Cs2MoCl4IBr in I4mm | MACE-MPA-0 (machine-learned potential) (remark: without LO-TO splitting) | top zone-centre optical mode: 293 cm-1
Ta2Nb3Pt in Cmmm | PBEsol (remark: without LO-TO splitting) | top zone-centre optical mode: 222 cm-1
Ti3NbNi2 in P4/mmm | PET-OMat-S (machine-learned potential) (remark: without LO-TO splitting) | top zone-centre optical mode: 291 cm-1
Rh7Au in Fm-3m | HSE12s (remark: without LO-TO splitting) | top zone-centre optical mode: 245 cm-1
In3Al2AsSb4 in C2 | MACE-MPA-0+D3(BJ) (machine-learned potential) (remark: without LO-TO splitting) | top zone-centre optical mode: 329 cm-1
C14H10Bi4 in P-1 | rVV10 (remark: without LO-TO splitting) | top zone-centre optical mode: 3099 cm-1
CaSO in Imm2 | PBEsol (remark: without LO-TO splitting) | top zone-centre optical mode: 724 cm-1
PbMg2Zn2SeTe4 in Cm | PET-OMat-S+D3(BJ) (machine-learned potential) (remark: without LO-TO splitting) | top zone-centre optical mode: 303 cm-1
Co2NiGa in P4/mmm | r2SCAN (remark: without LO-TO splitting) | top zone-centre optical mode: 284 cm-1
BaZnCdGa2 in Imm2 | HSE06 (remark: without LO-TO splitting) | top zone-centre optical mode: 170 cm-1
Hf9Co11 in I4/m | MACE-MPA-0 (machine-learned potential) (remark: without LO-TO splitting) | top zone-centre optical mode: 202 cm-1
tetragonal CaTiO3 | PBEsol (remark: without LO-TO splitting) | top zone-centre optical mode: 827 cm-1
Sc3O in R-3c | SevenNet-l3i5 (machine-learned potential) (remark: without LO-TO splitting) | top zone-centre optical mode: 366 cm-1
Cd6S2SeTe3 in Cm | AM05 (remark: without LO-TO splitting) | top zone-centre optical mode: 266 cm-1
Mn3Si in Pm-3n | PBEsol (remark: without LO-TO splitting) | top zone-centre optical mode: 404 cm-1
DyCu2Pb2 in I4/mmm | PET-OMat-S (machine-learned potential) (remark: without LO-TO splitting) | top zone-centre optical mode: 164 cm-1
Y5C in R-3m | MACE-MPA-0 (machine-learned potential) (remark: without LO-TO splitting) | top zone-centre optical mode: 329 cm-1
Mn2CuIn3 in P4/mmm | MACE-MPA-0 (machine-learned potential) (remark: without LO-TO splitting) | top zone-centre optical mode: 158 cm-1
NaAlS2 in P-3m1 | LDA (remark: without LO-TO splitting) | top zone-centre optical mode: 454 cm-1
Pt4HgCu5 in P4/mmm | PET-OMat-S (machine-learned potential) (remark: without LO-TO splitting) | top zone-centre optical mode: 218 cm-1
V5CoPb2 in P-4m2 | MACE-MPA-0 (machine-learned potential) (remark: without LO-TO splitting) | top zone-centre optical mode: 202 cm-1
NbNi7 in P-6m2 | PET-OMat-S (machine-learned potential) (remark: without LO-TO splitting) | top zone-centre optical mode: 277 cm-1
KAgC2N2 in R-3m | PET-MAD-S 1.6 (machine-learned potential) (remark: without LO-TO splitting) | top zone-centre optical mode: 2130 cm-1; vs experiment: KAgC2N2 (P-31c): highest zone-centre phonon = 2159 cm⁻¹ (single crystal, 295 K, Raman)
PbCaSn2O6 in P4/mmm | AM05 (remark: without LO-TO splitting) | top zone-centre optical mode: 800 cm-1